Calculated properties

FeGeAl in I4mm, tetragonal was studied in r2SCAN+SOC, where its net magnetic moment μ equals 0.33 μB per atom.
Within PET-OMat-S (machine-learned potential), TaNbS8 (tantalum niobium sulfide) in P422, tetragonal is found to have an elastic modulus C44 of 41.70 GPa, a polycrystalline Poisson's ratio ν (Hill average) of 0.178, a polycrystalline P-wave velocity of 5.286 km/s, a v_t (polycrystal) of 3.307 km/s and a Debye temperature (elastic) of 409.1 K.
Within PBEsol+SOC, PuSe in Pm-3m is found to have a D(E) averaged from about 0.2 eV below to about 0.2 eV above E_F of 1.906 states/eV per atom, a maximum site-projected spin moment of 5.237 μB and a largest single-atom μ_orb (magnitude) of 2.208 μB.
InGa2AlP4 (indium gallium aluminum phosphide) in P-42m, tetragonal was studied in r2SCAN, where its V/N equals 21.6 Å³/atom.
Cs2BaPb2Te4 (cesium barium lead telluride) in C2/m, monoclinic was studied in LDA, where its CBM effective mass equals 0.26 m0.
Within r2SCAN+D3(BJ), TiPt2S3Se3 in P3m1, trigonal is found to have an enthalpy of formation of -0.76 eV/atom.
Within PBEsol, Mn2FeNi2CoAl2 in P-4m2, tetragonal is found to have a mass density of 7.199 g/cm^3, a mean nearest-neighbor separation of 2.452 Å, a unit cell dimension a of 4.017 Å, a lattice parameter c of 5.662 Å and an average distance from the Ni site to its 8 nearest neighbors of 2.457 Å.
Within r2SCAN0, MgSc2HfO6 (magnesium scandium hafnium oxide) in R-3, rhombohedral is found to have a calculated smallest valence-to-conduction band gap at the same k-point of 7.718 eV.
In the lab, unstrained MgGeO3 (ilmenite, R-3) shows a density of 4.97 g/cm³. MgGeO3 (magnesium metagermanate) in R3, rhombohedral (-2.4% biaxial strain in the (0001) plane) was studied in HSE06, where its unit cell dimension a equals 4.856 Å, its lattice parameter c equals 26.88 Å, its mass density equals 5.261 g/cm^3, its mean nearest-neighbor separation equals 1.882 Å, its shortest center-to-vertex distance in the O coordination polyhedron equals 1.840 Å and its longest O–X distance (X = first-shell neighbor) equals 2.130 Å.
In experiments on WCl6 (R-3), the volume is 25.50 Å³/atom (diffraction). Within rev-vdW-DF2, WCl6 (tungsten(VI) chloride) in P-31m, trigonal is found to have a V/N of 25.1 Å³/atom.
In the lab, SrO (NaCl type, Fm-3m) shows a formation enthalpy of -592 kJ/mol, or -3.068 eV/atom (298 K). Within HSE06, SrO in P63/mmc is found to have an enthalpy of formation of -2.73 eV/atom.
Zn2Zr3O8 (zinc zirconium oxide) in C2/m, monoclinic was studied in rigid-ion Morse (force field), where its frequency of the lowest Γ-point optical mode (negative values denote imaginary frequencies) equals 99.90 1/cm.